{"formula": "hexagonal TaNi6Ga intermetallic", "sg": "P-6m2, no. 187", "case": "neutral Ni vacancy (VNi) (site 1 of 2), 24-atom host supercell, chemical potentials taken from the elemental phases", "xc": "r2SCAN+rVV10", "defect formation energy [eV]": 1.71}
{"formula": "orthorhombic GaAlNP", "sg": "Pmc21, no. 26", "case": "substitutional O on the N site (ON), 1 of 8 replaced", "xc": "r2SCAN meta-GGA", "substitution energy [eV]": -1.79}
{"formula": "W3Ag", "sg": "Immm", "case": "(010) surface, 6.6 Å film", "xc": "EAM (force field)", "surface energy [J/m²]": 1.84}
{"formula": "orthorhombic TaVO5 (tantalum vanadium oxide)", "sg": "Pnma, no. 62", "case": "substitutional Pd on the vanadium site (Pd_V), 1 of 4 replaced", "xc": "MS-B86bl", "remark": "doubtful: it includes the strain energy of another functional's geometry", "substitution energy [eV]": 10.67}
{"formula": "tetragonal ScVPd14 intermetallic", "sg": "P4/mmm, no. 123", "case": "neutral antisite Sc on the Pd sublattice (Sc_Pd) (site 3 of 5), 32 atoms per supercell", "xc": "r2SCAN meta-GGA", "density of states within about 0.4 eV of the Fermi level [states/eV per atom]": 0.925, "spin polarisation near the Fermi level [%]": 15.76, "net spin moment of the cell [μB]": 3.459, "largest spin moment on one atom [μB]": 1.768}
{"formula": "cubic NpIn3 intermetallic", "sg": "Pm-3m, no. 221", "case": "substitutional Y on the Np site (YNp), 1 of 8 replaced", "xc": "CAM-B3LYP", "net spin moment of the cell [μB]": 4, "largest spin moment on one atom [μB]": 3.891}
{"formula": "tetragonal HfSiO4", "sg": "I41md, no. 109", "experiment": "HfSiO4 (I41/amd): volume 10.73 Å³/atom (diffraction)", "xc": "GGA-PBEsol", "volume [Å³ per atom]": 10.1}
{"formula": "monoclinic Sb3AsTe3", "sg": "C2/m, no. 12", "case": "neutral Te vacancy (VTe) (site 2 of 3), 42-atom host supercell, chemical potentials taken from the elemental phases", "xc": "PET-OMAD-S (machine-learned potential)", "remark": "doubtful: it includes the strain energy of another functional's geometry", "defect formation energy [eV]": 1.51}
{"formula": "LaPdGa", "sg": "P-62m", "case": "(10-10) surface, 12.4 Å film", "xc": "r2SCAN+rVV10+SOC", "density of states within about 0.2 eV of the Fermi level [states/eV per atom]": 0.678}
{"formula": "tetragonal Ag3AsS4", "sg": "I-42m, no. 121", "case": "substitutional P on the As site (PAs), 1 of 5 replaced", "xc": "GGA-PBEsol", "calculated gap between filled and empty levels [eV]": 0.358}
{"formula": "PtZnSr₃O₆", "sg": "R-3c", "case": "zinc-site boron, 1 in 4", "xc": "r2SCAN meta-GGA", "substitution energy [eV]": 1.06}
{"formula": "triclinic Ag3AuSn2S4Te2", "sg": "P1, no. 1", "xc": "GGA-PBEsol", "volume [Å³ per atom]": 26.1}
{"formula": "triclinic CuWO4", "sg": "P-1, no. 2", "case": "(110) face, thickness t = 3.4 Å", "xc": "r2SCAN meta-GGA", "remark": "not the ground state", "largest spin moment on one atom [μB]": 0.668}
{"formula": "InGa4P3NSb", "sg": "Cm", "xc": "PET-OMat-S (machine-learned potential)", "shear modulus (Hill average) [GPa]": 41.28, "Young's modulus (Hill average) [GPa]": 103.9, "highest zone-centre vibration of the computed cell [cm⁻¹]": 513.7, "energy of mixing from InGa4P4Sb and InGa4N4Sb in the Cm structure [meV/atom]": 25.60, "Poisson's ratio (Hill average)": 0.259, "Vickers hardness (empirical estimate) [GPa]": 6.234}
{"formula": "tetragonal Cu2HgSnTe4 (copper mercury tin telluride)", "sg": "I-42m, no. 121", "case": "substitutional Fe on the Cu site (FeCu), 1 of 8 replaced", "xc": "GGA-PBEsol", "remark": "doubtful: the moment doesn't fit the electron count, so bands are partly filled on this k-mesh", "calculated gap between filled and empty levels [eV]": 0.000}
{"formula": "Cs2CaMnF6", "sg": "Fm-3m", "case": "Cl substituting for F, 1 in 18", "xc": "r2SCAN meta-GGA", "net spin moment of the cell [μB]": 15, "largest spin moment on one atom [μB]": 4.468}
{"formula": "monoclinic NbMoS3Se", "sg": "Pm, no. 6", "case": "2D form, number of layers: 1", "xc": "HSE03", "remark": "doubtful", "work function [eV]": 6.02}
{"formula": "Lu2Ge2O7", "sg": "C2/m", "xc": "SevenNet-0 (machine-learned potential)", "bulk modulus [GPa]": 138}
{"formula": "hexagonal Pt3In intermetallic", "sg": "P63/mmc, no. 194", "xc": "GGA-PBEsol", "density of states within about 0.4 eV of the Fermi level [states/eV per atom]": 0.664}
{"formula": "Bi2Sb2S3Se3", "case": "neutral S-on-Bi antisite (3-fold site) in a sheet, 30-atom cell", "xc": "HISS", "remark": "doubtful", "ionization potential [eV]": 6.43}
{"formula": "chalcopyrite CdGeP2", "sg": "I-42d", "case": "Sn substituting for Ge, 1 in 8", "experiment": "undoped CdGeP2 (I-42d): band gap 1.8 eV (77 K, direct, E parallel c, photoluminescence)", "xc": "HSE06 hybrid DFT", "calculated widest gap near the Fermi level [eV]": 1.611, "calculated gap between filled and empty levels [eV]": 1.611}
{"formula": "BeZnTe2", "sg": "I-42d", "case": "(110) surface, 10.3 Å film", "xc": "r2SCAN meta-GGA", "calculated band gap [eV]": 2.18}
{"formula": "cotunnite-type CaH2", "sg": "Pnma", "xc": "r2SCAN meta-GGA", "mean electron mass [electron masses]": 0.73}
{"formula": "monoclinic SrN (strontium nitride)", "sg": "C2/m, no. 12", "case": "(001) face, thickness t = 13.3 Å", "xc": "GGA-PBEsol", "density of states within about 0.2 eV of the Fermi level [states/eV per atom]": 0.624}